First-principles data

We ran DFT (PBEsol) on Cu2CoI4 (Fmm2) (+1.5% biaxial strain in the (001) plane) and found that its maximum site-projected spin moment is 2.102 μB, its median ħω of optical transitions is 1.722 eV, its energy relative to the unstrained structure is 1.154 meV per atom and its average in-plane normal stress (+ tensile, − compressive) is 0.445 GPa.

When Ba3NiNb2O9 (barium nickel niobate) (P-3m1, #164) (uniaxial strain ε = -1.5% along [11-20]) is calculated with BEEF-vdW, the maximum site-projected spin moment is 1.587 μB. Experiment gives unstrained Ba3NiNb2O9 (P-3m1) an ordered moment of 1.81 μB (for Ni, 2 K, neutron powder diffraction).